{"compound": "AlGaAsSb", "space_group": "#156", "system": "+3.6% uniaxial strain along [1-100]", "method": "DFT (PBE)", "unit cell dimension a [Å]": 4.336, "c-axis length [Å]": 6.930, "D_calc [g/cm^3]": 4.420, "mean nearest-neighbour distance [Å]": 2.556, "shortest As–X distance (X in the first shell) [Å]": 2.498, "maximum distance from As to its first-shell neighbors [Å]": 2.629}
{"compound": "Sn4SiC3", "space_group": "#25", "system": "at 1 GPa", "method": "rVV10", "unit cell dimension a [Å]": 3.013, "cell length b [Å]": 3.539, "c-axis length [Å]": 14.39, "D_calc [g/cm^3]": 5.833, "mean nearest-neighbour distance [Å]": 2.233, "shortest Sn–X distance (X in the first shell) [Å]": 2.121}
{"compound": "Zr4Hf2CB5", "space_group": "#156", "system": "-3% uniaxial strain along [0001]", "method": "DFT (PBEsol)", "unit cell dimension a [Å]": 3.415, "c-axis length [Å]": 16.31, "D_calc [g/cm^3]": 7.945, "mean nearest-neighbour distance [Å]": 2.377, "shortest Hf–X distance (X in the first shell) [Å]": 2.331, "maximum distance from Hf to its first-shell neighbors [Å]": 2.432}
{"compound": "Si7C", "space_group": "#215", "system": "+0.8% biaxial strain in the (111) plane", "method": "DFT (PBEsol)", "unit cell dimension a [Å]": 5.183, "D_calc [g/cm^3]": 2.488, "mean nearest-neighbour distance [Å]": 2.127, "shortest Si–X distance (X in the first shell) [Å]": 2.003, "maximum distance from Si to its first-shell neighbors [Å]": 2.337, "ε⊥ (normal to the (111) plane) [%]": -0.379}
{"compound": "Ti2ZrHfO8", "space_group": "#3", "method": "DFT (r2SCAN)", "unit cell dimension a [Å]": 4.721, "cell length b [Å]": 5.636, "c-axis length [Å]": 5.094, "D_calc [g/cm^3]": 6.045, "mean nearest-neighbour distance [Å]": 1.959, "lattice angle β of the conventional cell [degrees]": 90.34}
{"compound": "zirconium titanate", "space_group": "#115", "experiment": "ZrTiO4 (orthorhombic, Pbcn): density 5.15 g/cm³ (theoretical density from unit cell)", "method": "DFT (PBEsol)", "unit cell dimension a [Å]": 3.478, "c-axis length [Å]": 5.138, "D_calc [g/cm^3]": 5.427, "mean nearest-neighbour distance [Å]": 1.982}
{"compound": "BiNa6SbO8", "space_group": "#3", "system": "-4.5% biaxial strain in the (100) plane", "method": "DFT (PBEsol)", "unit cell dimension a [Å]": 5.655, "cell length b [Å]": 6.358, "c-axis length [Å]": 5.575, "D_calc [g/cm^3]": 5.211, "mean nearest-neighbour distance [Å]": 2.115, "shortest O–X distance (X in the first shell) [Å]": 1.949}
{"compound": "Si2CGe", "space_group": "#156", "method": "DFT (PBE)", "unit cell dimension a [Å]": 3.472, "c-axis length [Å]": 17.79, "D_calc [g/cm^3]": 3.778, "mean nearest-neighbour distance [Å]": 2.063, "shortest Ge–X distance (X in the first shell) [Å]": 2.276, "maximum distance from Ge to its first-shell neighbors [Å]": 2.406}
{"compound": "Cu3InO2", "space_group": "#67", "method": "DFT (r2SCAN)", "unit cell dimension a [Å]": 5.881, "cell length b [Å]": 6.378, "c-axis length [Å]": 9.664, "D_calc [g/cm^3]": 6.183, "mean nearest-neighbour distance [Å]": 1.910}
{"compound": "VScSi2", "space_group": "#51", "system": "at 7.5 GPa", "method": "DFT (PBE)", "unit cell dimension a [Å]": 4.064, "cell length b [Å]": 7.003, "c-axis length [Å]": 4.053, "D_calc [g/cm^3]": 4.379, "mean nearest-neighbour distance [Å]": 2.567, "shortest V–X distance (X in the first shell) [Å]": 2.516}
{"compound": "NbCoO4", "space_group": "#65", "system": "at 15 GPa", "method": "DFT (PBEsol)", "unit cell dimension a [Å]": 6.209, "cell length b [Å]": 6.272, "c-axis length [Å]": 2.933, "D_calc [g/cm^3]": 6.276, "mean nearest-neighbour distance [Å]": 1.865, "shortest Co–X distance (X in the first shell) [Å]": 1.835}
{"compound": "rhombohedral barium titanate", "system": "+1.2% biaxial strain in the (0001) plane", "experiment": "unstrained BaTiO3 (P4mm): density 6.017 g/cm³; unstrained BaTiO3 (rhombohedral, R3m): a = 5.656, c = 6.951 Å (hexagonal axes)", "method": "DFT (PBE)", "unit cell dimension a [Å]": 5.794, "c-axis length [Å]": 7.041, "D_calc [g/cm^3]": 5.675, "mean nearest-neighbour distance [Å]": 2.056, "shortest Ba–X distance (X in the first shell) [Å]": 2.790, "maximum distance from Ba to its first-shell neighbors [Å]": 2.980}
{"compound": "NbReTe4", "space_group": "#156", "system": "at 6 GPa", "method": "rev-vdW-DF2", "unit cell dimension a [Å]": 3.479, "c-axis length [Å]": 13.15, "D_calc [g/cm^3]": 9.512, "mean nearest-neighbour distance [Å]": 2.731, "shortest Nb–X distance (X in the first shell) [Å]": 2.759, "maximum distance from Nb to its first-shell neighbors [Å]": 2.764}
{"compound": "Sn2CuAu", "space_group": "#51", "system": "+3% uniaxial strain along [010]", "method": "DFT (PBE)", "unit cell dimension a [Å]": 5.438, "cell length b [Å]": 4.350, "c-axis length [Å]": 7.377, "D_calc [g/cm^3]": 9.477, "mean nearest-neighbour distance [Å]": 2.727, "shortest Au–X distance (X in the first shell) [Å]": 2.719}
{"compound": "LiCa2V3O9", "space_group": "C2", "method": "PBE+U", "unit cell dimension a [Å]": 9.211, "cell length b [Å]": 5.439, "c-axis length [Å]": 6.610, "lattice angle β of the conventional cell [degrees]": 90.10}
{"compound": "AlBNP", "space_group": "#8", "method": "r2SCAN+rVV10", "unit cell dimension a [Å]": 15.69, "cell length b [Å]": 2.917, "c-axis length [Å]": 4.435, "D_calc [g/cm^3]": 2.711, "mean nearest-neighbour distance [Å]": 1.727, "lattice angle β of the conventional cell [degrees]": 92.55}
{"compound": "BaMn6Ni3P5", "space_group": "P63/mmc", "method": "DFT (PBE)", "unit cell dimension a [Å]": 6.763, "c-axis length [Å]": 10.24}
{"compound": "B2 ScRu", "space_group": "Pm-3m", "experiment": "a = 3.203 Å (experimental lattice constant quoted from earlier work), density 7.4 g/cm³ (B2)", "method": "DFT (PBE)", "unit cell dimension a [Å]": 3.209, "D_calc [g/cm^3]": 7.337, "mean nearest-neighbour distance [Å]": 2.779, "shortest Ru–X distance (X in the first shell) [Å]": 2.779, "maximum distance from Ru to its first-shell neighbors [Å]": 2.779}
{"compound": "WTa2CN2", "space_group": "#6", "system": "+1.2% biaxial strain in the (010) plane", "method": "DFT (PBE)", "unit cell dimension a [Å]": 5.249, "cell length b [Å]": 2.883, "c-axis length [Å]": 5.315, "D_calc [g/cm^3]": 13.89, "mean nearest-neighbour distance [Å]": 2.102, "shortest N–X distance (X in the first shell) [Å]": 2.058}
{"compound": "NbTaP2", "space_group": "#25", "system": "Pmm2 order with 25% unlike pairs", "method": "DFT (r2SCAN)", "unit cell dimension a [Å]": 3.327, "cell length b [Å]": 3.332, "c-axis length [Å]": 22.87, "D_calc [g/cm^3]": 8.800, "mean nearest-neighbour distance [Å]": 2.532}
{"compound": "lithium iron phosphate", "space_group": "#62", "system": "+0.8% biaxial strain in the (100) plane", "experiment": "LiFePO4 (olivine, Pnma): a = 10.324, b = 6.004, c = 4.694 Å (powder, Pnma setting, X-ray diffraction, on the paper's own axes); unstrained LiFePO4 (Pnma): density 3.5 g/cm³", "method": "DFT (PBE)", "remark": "not the ground state", "unit cell dimension a [Å]": 10.34, "cell length b [Å]": 6.084, "c-axis length [Å]": 4.771, "D_calc [g/cm^3]": 3.492, "mean nearest-neighbour distance [Å]": 1.710, "shortest Fe–X distance (X in the first shell) [Å]": 2.071}
{"compound": "Ni2MnScP2", "space_group": "#31", "system": "+1% biaxial strain in the (001) plane", "method": "DFT (PBEsol)", "unit cell dimension a [Å]": 3.648, "cell length b [Å]": 6.056, "c-axis length [Å]": 6.833, "D_calc [g/cm^3]": 6.142, "mean nearest-neighbour distance [Å]": 2.341, "shortest Sc–X distance (X in the first shell) [Å]": 2.539}
{"compound": "LaZnKH6", "space_group": "#156", "method": "DFT (PBEsol)", "unit cell dimension a [Å]": 5.175, "c-axis length [Å]": 4.189, "D_calc [g/cm^3]": 4.263, "mean nearest-neighbour distance [Å]": 1.963, "shortest H–X distance (X in the first shell) [Å]": 1.786, "maximum distance from H to its first-shell neighbors [Å]": 1.840}
{"compound": "ScInN2", "space_group": "R-3m", "system": "-1% biaxial strain in the (0001) plane", "method": "DFT (PBEsol)", "unit cell dimension a [Å]": 3.219, "c-axis length [Å]": 15.66, "D_calc [g/cm^3]": 6.657, "mean nearest-neighbour distance [Å]": 2.252, "shortest N–X distance (X in the first shell) [Å]": 2.233, "maximum distance from N to its first-shell neighbors [Å]": 2.310}
{"compound": "WLaMgKO6", "space_group": "#216", "method": "DFT (PBE)", "unit cell dimension a [Å]": 7.968, "D_calc [g/cm^3]": 6.329, "mean nearest-neighbour distance [Å]": 2.120}
{"compound": "Pt3Cr2P2", "space_group": "#15", "method": "DFT (PBE)", "unit cell dimension a [Å]": 11.08, "cell length b [Å]": 5.416, "c-axis length [Å]": 7.218, "lattice angle β of the conventional cell [degrees]": 99.10}
{"compound": "SnGe5N8", "space_group": "#166", "system": "-1% uniaxial strain along [1-100]", "method": "DFT (PBE)", "unit cell dimension a [Å]": 5.927, "c-axis length [Å]": 14.77, "D_calc [g/cm^3]": 6.540, "mean nearest-neighbour distance [Å]": 1.959, "shortest Ge–X distance (X in the first shell) [Å]": 1.901, "maximum distance from Ge to its first-shell neighbors [Å]": 2.056}
{"compound": "sinoite (disilicon dinitride oxide)", "system": "+1% uniaxial strain along [001]", "experiment": "Si2N2O (Cmc21): a = 8.843, b = 5.473, c = 4.835 Å (on the paper's own axes); unstrained Si2N2O (sinoite, Cmc21): density 2.84 g/cm³ (calculated from X-ray cell)", "method": "DFT (PBEsol)", "unit cell dimension a [Å]": 8.918, "cell length b [Å]": 5.516, "c-axis length [Å]": 4.916, "D_calc [g/cm^3]": 2.751, "mean nearest-neighbour distance [Å]": 1.672, "shortest N–X distance (X in the first shell) [Å]": 1.732}
{"compound": "Ga2SbAs", "space_group": "#156", "system": "+3% biaxial strain in the (0001) plane", "method": "DFT (PBE)", "unit cell dimension a [Å]": 4.366, "c-axis length [Å]": 20.46, "D_calc [g/cm^3]": 4.958, "mean nearest-neighbour distance [Å]": 2.582, "shortest Sb–X distance (X in the first shell) [Å]": 2.677, "maximum distance from Sb to its first-shell neighbors [Å]": 2.703}
{"compound": "beta-silicon nitride", "space_group": "#176", "system": "+1% uniaxial strain along [0001]", "experiment": "unstrained Si3N4 (β, P63/m): a = 7.61, c = 2.91 Å, density 3.1 g/cm³ (ceramic, hot-pressed)", "method": "DFT (PBE)", "unit cell dimension a [Å]": 7.647, "c-axis length [Å]": 2.955, "D_calc [g/cm^3]": 3.114, "mean nearest-neighbour distance [Å]": 1.744, "shortest Si–X distance (X in the first shell) [Å]": 1.742, "maximum distance from Si to its first-shell neighbors [Å]": 1.756}
{"compound": "Zr3HfS8", "space_group": "#121", "system": "at 1 GPa", "method": "DFT (PBE)", "unit cell dimension a [Å]": 6.223, "c-axis length [Å]": 12.81, "D_calc [g/cm^3]": 4.745, "mean nearest-neighbour distance [Å]": 2.514, "shortest S–X distance (X in the first shell) [Å]": 2.449, "maximum distance from S to its first-shell neighbors [Å]": 2.732}
{"compound": "SrLi4Se2I2", "space_group": "#123", "method": "DFT (PBEsol)", "unit cell dimension a [Å]": 4.686, "c-axis length [Å]": 11.26, "D_calc [g/cm^3]": 3.541, "mean nearest-neighbour distance [Å]": 2.679}